Calculations on Cu2InGaO4 (P-3m1) ((10-10)-plane biaxial strain: +2.4%) with r²SCAN+rVV10 yield a calculated minimum direct band gap of 1.295 eV.
With HSE06@PBE, we obtain for ZrGeSi2O8 (Imm2) a calculated minimum direct band gap of 4.555 eV.
Measurements on unstrained PbSe0.5Te0.5 (alloy, Fm-3m) find a band gap of 0.3 eV (300 K, optical gap). With HSE06, we obtain for Pb2SeTe (R3m) (on the lattice of Hg2SeTe) a calculated minimum direct band gap of 0.826 eV.
Calculations on Y2InGaO6 (P-6m2) (+2% [1-100] uniaxial strain, lateral dimensions fixed) with HSE06@PBE yield a calculated minimum direct band gap of 4.103 eV.
When unstrained RbCl (Fm-3m) is measured, the band gap is 8.3 eV. With GW (G0W0 from PBE), we obtain for rubidium chloride (Fm-3m) (lattice fixed to that of KCl) a calculated minimum direct band gap of 8.227 eV.
With LDA (VWN), we obtain for WSeTe (P-6m2) a calculated minimum direct band gap of 0.650 eV.
Experiment gives BP (F-43m) a smallest direct gap of 4.25 eV (film, photo- and electroreflectance). Calculations on zinc-blende boron phosphide (F-43m) ((001)-plane biaxial strain: -1.5%) with B3LYP yield a calculated minimum direct band gap of 4.850 eV.
With r²SCAN, we obtain for Al6PAs5 (Cm) a calculated minimum direct band gap of 2.171 eV.
With HSE06@PBE, we obtain for Ga5AlAs6 (Cm) a calculated minimum direct band gap of 1.328 eV.
In experiments on GaAlO3 (alloy, R-3c), the band gap is 6.45 eV (film, XPS energy-loss onset). Calculations on GaAlO3 (Cm) with HSE06@PBE yield a calculated minimum direct band gap of 4.866 eV.
Experiment gives BaTiO3 (Pm-3m) a band gap of 3.41 eV (thermal gap from high-temperature equilibrium conductivity (above 600 C), conductivity minimum vs PO2). With PBEsol, we obtain for cubic barium titanate (Pm-3m) a calculated minimum direct band gap of 1.839 eV.
Calculations on an atomically thin sheet of CdSeMoO6 (in-plane strain: +1.5%, biaxial) with revTPSS yield a calculated minimum direct band gap of 3.594 eV.
In experiments on unstrained BaSe3 (P-421m), the smallest direct gap is 1.7 eV (powder, optical absorption edge). With HSE06@PBE, we obtain for barium triselenide (P-42_1m) ((001)-plane biaxial strain: +1.5%) a calculated minimum direct band gap of 1.894 eV.
In the lab, ScN (rock-salt, Fm-3m) shows a smallest direct gap of 2.1 eV. Calculations on scandium nitride (P6_3/mmc) with HSE06 yield a calculated minimum direct band gap of 2.240 eV.
Measurements on Ga0.5Al1.5O3 (alloy, R-3c) find a band gap of 7.88 eV (film, XPS energy-loss onset). With HSE06@PBE, we obtain for ordered Ga0.5Al1.5O3 (Cm) a calculated minimum direct band gap of 5.844 eV.
With HSE06, we obtain for zirconium nitride iodide (R-3m) a calculated minimum direct band gap of 2.741 eV.